beta-indium monoselenide in P6_3/mmc, biaxial ε∥ = -0.8%, (0001) plane / r2SCAN+D4 (remark: without LO-TO splitting) / top optical phonon 231 cm⁻¹ [measured: unstrained InSe (P63/mmc): highest zone-centre phonon = 227 cm⁻¹ (micro-Raman at room temperature)]
hexagonal titanium tungsten germanide TiWGe in P-62m, at 6 gigapascals / SCAN / density of states within about 0.2 eV of the Fermi level 0.775 states/eV per atom
orthorhombic niobium tungsten molybdenum selenide NbW2MoSe8 in Pmm2, [001] axis strained by +2%, remaining dimensions unchanged / rev-vdW-DF2 / theoretical band gap 0.00 eV
trigonal ordered Ge0.875Si0.125 in P3m1, biaxial ε∥ = +3%, (0001) plane / GFN1-xTB (tight binding) / energy relative to the unstrained cell 18.02 meV/atom / mean in-plane stress, positive in tension 3.773 GPa
rhombohedral vanadium cobalt nickel silicide VCoNiSi3 in R3m, +1.2% [0001] uniaxial strain / PET-OMat-S (machine-learned potential) / energy relative to the unstrained cell 1.090 meV/atom / uniaxial stress, positive in tension 2.210 GPa
SnSe2 (tin diselenide), isolated sheet / rev-vdW-DF2 (remark: without LO-TO splitting) / top optical phonon 245 cm⁻¹
trigonal ordered WS1.5Se0.5 in P-3m1, +2.4% (0001) biaxial strain, out-of-plane dimension fixed / GFN1-xTB (tight binding) (remark: without LO-TO splitting) / top optical phonon 431 cm⁻¹
tetragonal Mg2SO in P4/mmm, biaxial ε∥ = +1%, (001) plane / DFT-PBE / volume 14.3 Å³ per atom
rhombohedral Ta-Al compound TaAl in R-3m / DFT-PBE / lattice constant a 2.922 Å / lattice constant c 14.08 Å / density 9.950 g/cm³ / mean distance to the nearest neighbour 2.890 Å / shortest distance from Al to another atom 2.890 Å
trigonal calcium zinc oxide CaZnO2 in P3m1 / r2SCAN+rVV10 / theoretical band gap 2.01 eV
orthorhombic calcium zinc oxide CaZn3O4 in Amm2, biaxial ε∥ = +2%, (010) plane / DFT-r2SCAN / hole mass (harmonic mean over directions) 0.807 m_e / energy relative to the unstrained cell 6.446 meV/atom / mean in-plane stress, positive in tension 3.753 GPa
tetragonal lithium strontium gallium phosphide LiSrGaP2 in I-4m2, -1% [110] uniaxial strain / DFT-PBEsol / energy relative to the unstrained cell 0.526 meV/atom / uniaxial stress, positive in tension -0.837 GPa
α-Ta5Si3 in I4/mcm, +1% biaxial strain in the (110) plane / MS2 / density of states within about 0.4 eV of the Fermi level 0.367 states/eV per atom
tetragonal strontium lead titanium oxide SrPbTi2O6 in I4mm, -1.5% [001] uniaxial strain / DFT-PBEsol (remark: doubtful) / longest distance from Ti to its first shell of neighbours 2.097 Å
WMoSe4 in P-6m2, +2% biaxial strain in the (0001) plane / rev-vdW-DF2 (remark: without LO-TO splitting) / top optical phonon 337 cm⁻¹
orthorhombic hafnium titanium nitride HfTiN in Cmmm, +2.4% [010] uniaxial strain / MACE-MPA-0 (machine-learned potential) / volume 14.1 Å³ per atom
rhombohedral ZrNbCN in R3m, +2% (0001) biaxial strain, out-of-plane dimension fixed / MS2 / theoretical band gap 0.00 eV
L12 PtAu3, -1% [111] uniaxial strain / DFT-r2SCAN / volume 16.9 Å³ per atom
Na2O in Pn-3m / DFT-PBE / theoretical band gap 0.64 eV
monoclinic GaAl2PAs2 in Cm, biaxial ε∥ = -2.25%, (001) plane / DFT-HSE06 / theoretical smallest direct gap 2.213 eV
rhombohedral Hg-In compound HgIn in R-3m / MS2 / density of states within about 0.2 eV of the Fermi level 0.398 states/eV per atom / mean Fermi velocity 13.45 10⁵ m/s
cubic RbO4Cl in F-43m / GW (G0W0@PBE) / theoretical band gap 8.44 eV
α-tantalum hemicarbide in P-3m1, biaxial ε∥ = -0.5%, (0001) plane / PET-MAD-S 1.6 (machine-learned potential) (remark: without LO-TO splitting) / top optical phonon 610 cm⁻¹
rhombohedral ordered In0.5GaAl0.5O3 in R3 / DFT-PBEsol / volume 10.1 Å³ per atom